| crystal | symmetry | theory | mean atomic volume [Å3/atom] | experimental value |
|---|---|---|---|---|
| Rh1 Sr1 Zn3 | C2/m, no. 12 | r2SCAN | 21 | - |
| Lu1 O6 Rb3 Sb2 | P3̄m1, no. 164 | r2SCAN | 20 | - |
| Ag4 Au1 Ba7 | Cm, no. 8 | r2SCAN | 43 | - |
| As2 Ba4 O1 | Cmce, no. 64 | r2SCAN+rVV10 | 33 | - |
| As2 Cs3 S4 | C2/c, no. 15 | r2SCAN+rVV10 | 34 | - |
| C₂₂H₄₄N₂O₄ | P1̄, no. 2 | r2SCAN+rVV10 | 8 | - |
| Bi2 O5 Sr2 | Ima2, no. 46 | r2SCAN | 18 | - |
| Ag2PF6 | C2/c | r2SCAN | 14 | - |
| Ga4 Rh5 Ta1 | P4/mmm, no. 123 | r2SCAN | 14 | - |
| GdRu3B2 | P6/mmm | r2SCAN | 13 | volume = 13.17 Å³/atom (diffraction) |
| NaNi₂(SeO₄)₂(OH)·H₂O | Cm, no. 8 | r2SCAN+U | 11 | - |
| Al1 Y1 Zn2 | Cmcm, no. 63 | r2SCAN | 19 | - |
| Zr4CS5 | C2/m | r2SCAN | 19 | - |
| Zr2NiIr2CuAl2 | P-4m2 | r2SCAN | 15 | - |
| C15H11Cl2N3O2S | P-1 | r2SCAN+rVV10 | 11 | - |
| Cd1 Cs6 O4 | P6₃mc, no. 186 | r2SCAN+rVV10 | 26 | - |
| SmCuIn | P-62m | r2SCAN | 22 | - |
| Pt2Ag3Au | P-3m1 | r2SCAN | 16 | - |
| KPaAs2 | R-3m | r2SCAN+rVV10 | 29 | - |
| Ge3 Ni1 Y1 | Cmmm, no. 65 | r2SCAN | 18 | - |
| HfIr2Si2 | P4/nmm | r2SCAN | 16 | - |
| Bi1 Ir1 Y1 | F4̄3m, no. 216 | r2SCAN+rVV10 | 24 | - |
| Y4Nb2Al3C3 | C2/c | r2SCAN | 19 | - |
| Ge2 Sn1 Y4 | I4̄2d, no. 122 | r2SCAN | 26 | - |
| Mg2 Ni3 Sc2 | R3̄m, no. 166 | r2SCAN | 16 | - |
| Ca2 O28 S8 Si1 | P2₁/c, no. 14 | r2SCAN | 13 | - |
| C5H5NO3S | P21/c | r2SCAN+rVV10 | 9 | volume = 10.26 Å³/atom (298 K, diffraction) |
| KHg2AuBr8 | P-1 | r2SCAN+rVV10 | 33 | - |
| Bi3 Fe2 | R3̄c, no. 167 | r2SCAN | 24 | - |
| Cu3 Hf1 Ti1 | P4/nmm, no. 129 | r2SCAN | 15 | - |
| Co7 H4 O24 P6 | P1̄, no. 2 | r2SCAN+U | 10 | volume = 10.27 Å³/atom (diffraction) |
| Au3 Mg1 | Cmcm, no. 63 | r2SCAN | 17 | volume = 16.92 Å³/atom (diffraction) |